Simulation summary

crystal	symmetry	system	expt.	method	volume [Å³ per atom]
Mn1 Nb1 Pd6	P4/mmm, tetragonal	at 10 GPa	-	HSE12	14.4
VPt7	Fm-3m	-	-	DFT-PBEsol	14.8
SrGe2I6	C2/m	-	-	r2SCAN+rVV10	39.2
InTaO4	Cmc21	-	InTaO4 (P2/c): volume 11.98 Å³/atom (diffraction)	DFT (r2SCAN)	13.0
N2 O3 Sc6	C2/m, monoclinic	-	-	vdW-DF3-opt2	12.2
Au1 Ca2 Cl1 O2	R-3m, rhombohedral	(0001) biaxial strain, ε = +1%	-	MS0	19.5
Al2 Ba2 O5	P4/mmm, tetragonal	at 10 GPa	-	hybrid DFT (HSE06)	12.4
Cl1 La2 O4 Sm1	P4/mmm, tetragonal	-	-	DFT (r2SCAN)	18.7
Cd2 Mg2 Te5 Zn1	R3m, rhombohedral	-	-	MACE-MPA-0 (machine-learned potential)	27.2
Ca2CPNIBr	Pm	-	-	MACE-MPA-0 (machine-learned potential)	26.9
ordered Mg0.125Zn0.875Se	I-42m, tetragonal	-	-	DFT (r2SCAN)	23.1
In1 Mg2 Pt2 Zn1	P-4m2, tetragonal	at 4 GPa	-	MACE-MPA-0 (machine-learned potential)	19.4
Mo1 Pd3 Se6 Te2	P1, triclinic	-	-	DFT (r2SCAN)	22.3
Mo4HfSiN2	P-6m2	-	-	HSE12s	13.4
Ca3 Ge4 Mg2	C2/m, monoclinic	-	-	DFT-PBEsol	22.9
Co1 Ni4 Pt3	Imm2, orthorhombic	(100) biaxial strain, ε = +2%	-	DFT-PBEsol	12.5
Ge1 Hf1 Mg4 O8	C2/m, monoclinic	-	-	DFT (r2SCAN)	11.0
In2SnTe	Pmn21	-	-	DFT (r2SCAN)	36.7
Fe5Co2Ni	P42/mmc	-	-	DFT-PBEsol	11.0
As3 Be4 K1	P4/mmm, tetragonal	-	-	PBEsol+D3	16.6
NaFeP	P4/nmm	-	-	DFT (r2SCAN)	15.7
Cr2 Nb1 O8 Ti1	C222, orthorhombic	at 4.5 GPa	-	DFT-PBEsol	11.1
Fe3 V1	Pm-3n, cubic	-	-	PET-OMat-S (machine-learned potential)	11.9
Co5 Cu3 O8	C2/m, monoclinic	-	-	PBE+U	10.1